ordered Mg$_{0.25}$Hg$_{0.75}$O (Pmmm, orthorhombic) was studied in r²SCAN, where its crystallographic density D$_{x}$ equals 10.55 g/cm3, its average nearest-neighbor distance equals 2.210 Å, its cell parameter a equals 3.360 Å, its b equals 4.408 Å, its c-axis length equals 7.329 Å and its ⟨d$_{NN}$⟩ (Hg site, 6-fold coordination) equals 2.465 Å.

Within HSEsol, KGaSnSeS$_{3}$ (P1, triclinic) is found to have a bulk elastic modulus of 19 GPa.

MoMnIrNi (Pmmm, orthorhombic) was studied in r²SCAN (remark: doubtful), where its N(E) within ~0.2 eV of E$_{F}$ equals 0.444 states/eV per atom, its mean magnitude of the group velocity on the Fermi surface equals 4.522 10⁵ m/s, its near-E$_{F}$ spin polarization equals -40.88 % and its largest atomic spin magnetic moment equals 3.103 μB.

Experiment gives unstrained AgInGeSe4 (tetragonal) a band gap of 1.58 eV. AgInGeSe4 (I-4) (+1% uniaxial strain along [001]) was studied in HSE, where its calculated bandgap equals 1.9 eV.

B19 WIr (Pmma, orthorhombic) ((100) plane strained biaxially by -0.75%) was studied in GGA-PBEsol, where its N(E) within ~0.2 eV of E$_{F}$ equals 0.594 states/eV per atom, its mean magnitude of the group velocity on the Fermi surface equals 6.033 10⁵ m/s, its energy difference ΔE with respect to the unstrained lattice equals 3.721 meV/atom and its average of the two in-plane principal stresses (tension taken as positive) equals -5.714 GPa.

Within r²SCAN, Mg$_{3}$Cd$_{3}$Se$_{2}$Te$_{4}$ (P3m1, trigonal) is found to have a cell volume per atom of 32 Å3/atom.

magnesium boronitride (Mg$_{3}$BN$_{3}$) (P6$_{3}$/mmc, hexagonal) ((0001) plane strained biaxially by -0.75%) was studied in r2SCAN+rVV10, where its energy difference ΔE with respect to the unstrained lattice equals 1.162 meV/atom and its average of the two in-plane principal stresses (tension taken as positive) equals -1.841 GPa.

Within optB88-vdW, Zn3SeC3 (P-6m2) is found to have a cell volume per atom of 14 Å3/atom.

Fr$_{2}$Mn$_{2}$BrCl$_{5}$ (Amm2, orthorhombic) (+1.6% axial strain in the [100] direction) was studied in HSE (remark: not the ground state), where its net spin moment equals 1.0 μ_B/atom.

Within r2SCAN+rVV10, K$_{2}$YCoO$_{4}$ (Pm, monoclinic) is found to have a largest atomic spin magnetic moment of 2.898 μB.

As measured, Mg0.5Zn0.5O (alloy, P63mc) has a band gap of 4.5 eV (film). ordered Mg$_{0.5}$Zn$_{0.5}$O (Cmmm, orthorhombic) ((001) plane strained biaxially by +0.5%) was studied in r²SCAN, where its calculated bandgap equals 2.6 eV.

Within GGA-PBEsol, Rb2Mg2SbBi (P4mm) is found to have an elastic stiffness c13 of 12.26 GPa, an elastic stiffness c33 of 29.68 GPa, an elastic stiffness c44 of 9.32 GPa, a ν$_{H}$ of 0.241, a longitudinal sound velocity v$_{l}$ (polycrystalline) of 2.941 km s⁻¹ and a polycrystalline shear wave velocity of 1.717 km s⁻¹.

BaGeF (R$\bar{3}$m, rhombohedral) was studied in GGA-PBEsol, where its N(E) within ~0.2 eV of E$_{F}$ equals 0.105 states/eV per atom.

CsSrGaCl$_{6}$ (P312, trigonal) was studied in r²SCAN, where its cell volume per atom equals 35 Å3/atom.

Within GGA-PBEsol, Cu3Co4Ge2 (P-3m1) is found to have a formation energy of 0.0 eV per atom.

Within mBEEF, ScPdP (F$\bar{4}$3m, cubic) is found to have an orientationally averaged effective hole mass (harmonic average) of 0.216 m₀.

CdNbAu2 (P4/mmm) was studied in HSE, where its N(E) within ~0.2 eV of E$_{F}$ equals 0.519 states/eV per atom, its mean magnitude of the group velocity on the Fermi surface equals 7.038 10⁵ m/s, its polycrystalline shear modulus in the Voigt-Reuss-Hill approximation equals 39.72 GPa, its modulus of elasticity (Hill average) equals 108.5 GPa, its elastic stiffness c11 equals 169.4 GPa and its elastic stiffness c12 equals 116.6 GPa.

Ca$_{2}$Os$_{2}$Ge$_{2}$C (C2/m, monoclinic) (+2.4% [010]/[001] shear strain) was studied in DFT-LDA, where its N(E) within ~0.2 eV of E$_{F}$ equals 0.347 states/eV per atom.

NaZnSeH (R$\bar{3}$m, rhombohedral) was studied in M06-SX, where its calculated minimum direct band gap equals 3.666 eV.

Within PET-OMAD-S (machine-learned potential), cadmium monoxide (CdO) (Pm$\bar{3}$n, cubic) is found to have an isotropic average of the lattice thermal conductivity tensor at 300 K of 3.560 W/m-K and an average lattice thermal conductivity of the isotopically pure crystal at 300 K of 3.608 W/m-K.

Within HSE, Cs$_{2}$SiAs$_{2}$ (Ibam, orthorhombic) is found to have a formation energy of -0.5 eV per atom.

MgScNO (P4/mmm, tetragonal) (+2.4% axial strain in the [001] direction) was studied in DFT-LDA, where its cell volume per atom equals 10 Å3/atom.

Within rVV10, SrCaBi$_{4}$O$_{8}$ (Cm, monoclinic) (biaxially strained by +2.4% in the (100) plane, cell otherwise fixed) is found to have an energy difference ΔE with respect to the unstrained lattice of 6.208 meV/atom and an average of the two in-plane principal stresses (tension taken as positive) of 2.203 GPa.

Within r²SCAN, ordered In$_{0.2}$Ga$_{0.8}$Sb (I$\bar{4}$m2, tetragonal) is found to have a calculated bandgap of 0.2 eV.

Within BLYP+D3, SbOCl (P4/nmm) is found to have a calculated bandgap of 1.8 eV.

Within HSE, SrZn$_{2}$Pd$_{3}$ (P6/mmm, hexagonal) is found to have a bulk elastic modulus of 92 GPa.

Mg$_{2}$SnTe$_{2}$Se$_{2}$ (P2, monoclinic) (at 6 gigapascals) was studied in GGA-PBEsol, where its cell volume per atom equals 26 Å3/atom.

Within r²SCAN, LiSr$_{2}$AuO$_{4}$ (P4/mmm, tetragonal) is found to have a static ε$_{r}$ of 13.

CsBrF$_{2}$ (R$\bar{3}$m, rhombohedral) was studied in GGA-PBEsol, where its elastic stiffness c11 equals 18.73 GPa, its elastic stiffness c12 equals 11.31 GPa, its elastic stiffness c13 equals 10.63 GPa, its elastic stiffness c33 equals 14.83 GPa and its elastic stiffness c44 equals -0.89 GPa.

YNi$_{2}$Al (P6$_{3}$/mmc, hexagonal) was studied in MACE-MPA-0 (machine-learned potential), where its lowest Γ-point phonon frequency excluding acoustic modes (imaginary reported as negative) equals 83.40 1/cm.

Sr$_{2}$Cd$_{4}$AlInSi$_{2}$ (C2, monoclinic) (at 1.5 gigapascals) was studied in GGA-PBEsol, where its N(E) within ~0.2 eV of E$_{F}$ equals 0.224 states/eV per atom.

Within GGA-PBEsol, ordered Mg$_{0.25}$Hg$_{0.75}$S (C2/m, monoclinic) (remark: doubtful) is found to have a static ε$_{r}$ of 30.